Computed values

r2SCAN meta-GGA gives Pt6Mn5Ru (C2/m, #12) (remark: not the ground state; doubtful) a formation energy of -0.4 eV/atom. r2SCAN meta-GGA gives Co8Pt (I4/mmm, #139) a formation energy of 0.0 eV/atom. r2SCAN+D3(BJ) gives In2Ga2Te3Se3 (Cm, #8) an electron effective mass of 0.13 m_e. MACE-MPA-0 (machine-learned potential) gives Na2NiO2 (Immm, #71) (-0.5% biaxial strain in the (100) plane) an energy relative to the unstrained cell of 0.259 meV/atom and a mean in-plane stress, positive in tension of -0.627 GPa. PET-OMat-S (machine-learned potential) predicts that In2Al2AsSb3 (Fmm2, #42) has a bulk modulus of 46 GPa. SOGGA predicts that GeC (Imm2) (remark: doubtful: it includes the strain energy of another functional's geometry) has a formation energy of 1.3 eV/atom. r2SCAN meta-GGA predicts that Fe2Al3Ga (C2, #5) has a transverse speed of sound in a polycrystal of 4.069 km/s and an elastic Debye temperature of 579.3 K. r2SCAN meta-GGA gives Ba3Pd2Cd2 (Immm) (on the lattice of Ba3Pd2Zn2) a computed band gap of 0.0 eV. EV93 gives Na4SeO5 (I4) (on the lattice of Na4TeO5) an electron effective mass of 0.56 m_e. DFT (PBEsol) predicts that RuBi2AlO6 (R-3, #148) has a volume of 11 Å³/atom. LAK predicts that MoRh3Pt4 (I4/mmm, #139) has a computed band gap of 0.0 eV. HSE06+D3(BJ) gives TaWNb2S8 (P3m1, #156) a volume of 18 Å³/atom. r2SCAN meta-GGA predicts that Ba2AgAuIn (Imm2, #44) (+2.4% uniaxial strain along [010]) has a computed band gap of 0.0 eV. DFT (PBEsol) gives CoCrCl6 (R-3) a formation energy of -0.8 eV/atom. SG4 gives Ca8Pt (Fm-3m, #225) (remark: doubtful) a density of states within about 0.2 eV of the Fermi level of 0.957 states/eV per atom. TM predicts that C4N5Se3 (P-1, #2) (at 4.5 GPa) has a computed band gap of 0.0 eV. In the lab, Ga2S3 (Cc) shows a volume of 21.34 Å³/atom (294 K, diffraction). SevenNet-0 (machine-learned potential) gives Ga2S3 (Cm) a volume of 25 Å³/atom. DFT (PBEsol) gives In2GaAlN4 (Amm2, #38) (+1% uniaxial strain along [100]) a computed band gap of 0.7 eV. EAM (force field) gives TaMo6 (Fmmm, #69) a volume of 16 Å³/atom. mBEEF predicts that ScSbSeTe2 (R-3m, #166) (remark: doubtful: it includes the strain energy of another functional's geometry) has a formation energy of -0.8 eV/atom. GW (G0W0 from PBEsol) predicts that CuAgSb2O4 (P1, #1) has a computed smallest direct gap of 2.180 eV. N12 gives Ni6Cu2Sn4BiSb (P1, #1) a density of states within about 0.4 eV of the Fermi level of 0.465 states/eV per atom. DFT (PBEsol) gives Y2ScGaN4 (Cmmm, #65) a transverse speed of sound in a polycrystal of 4.261 km/s and an elastic Debye temperature of 604.2 K. Measurements on unstrained Co0.75Mn0.25 (alloy, Fm-3m) find an ordered moment of 0.6 μB (for Co, average moment). BEEF-vdW gives Co3Mn (P-6m2, #187) (on the lattice of Co3Pt) a density of states within about 0.2 eV of the Fermi level of 1.122 states/eV per atom, a mean Fermi velocity of 2.281 10⁵ m/s, a spin polarisation near the Fermi level of -64.61 % and a largest spin moment on one atom of 3.302 μB. Experimentally, UO3 (phase not stated) has a band gap of 2.3 eV. HSE06 hybrid DFT gives UO3 (P2_12_12_1, #19) a computed band gap of 3.8 eV. DFT-LDA predicts that Sc2Cu9Ga (P4/mmm, #123) (on the lattice of Sc2Co9Ga) has a density of states within about 0.4 eV of the Fermi level of 0.557 states/eV per atom. r2SCAN meta-GGA gives Ta7Pt6 (R-3m, #166) (-1.5% uniaxial strain along [11-20]) a volume of 17 Å³/atom. PET-OMat-S (machine-learned potential) gives AlCoSe3 (Cmc2_1, #36) a bulk modulus of 65 GPa. PET-OMAD-S (machine-learned potential) gives Al3N2As (Cmc2_1, #36) (+2.25% biaxial strain in the (001) plane, other dimensions held) an energy relative to the unstrained cell of 14.32 meV/atom and a mean in-plane stress, positive in tension of 7.245 GPa. DFT (PBEsol) predicts that WPt4 (I4/m) has a formation energy of -0.3 eV/atom. HSE06 hybrid DFT predicts that Si2GeC3 (Cm, #8) (Cm order with 36% unlike pairs) (remark: doubtful: it includes the strain energy of another functional's geometry) has an energy relative to the Cm order with 50% unlike pairs of 5.671 meV/atom. WC predicts that MgLaFe2Sb2 (P-3m1, #164) (remark: doubtful) has a formation energy of -0.3 eV/atom.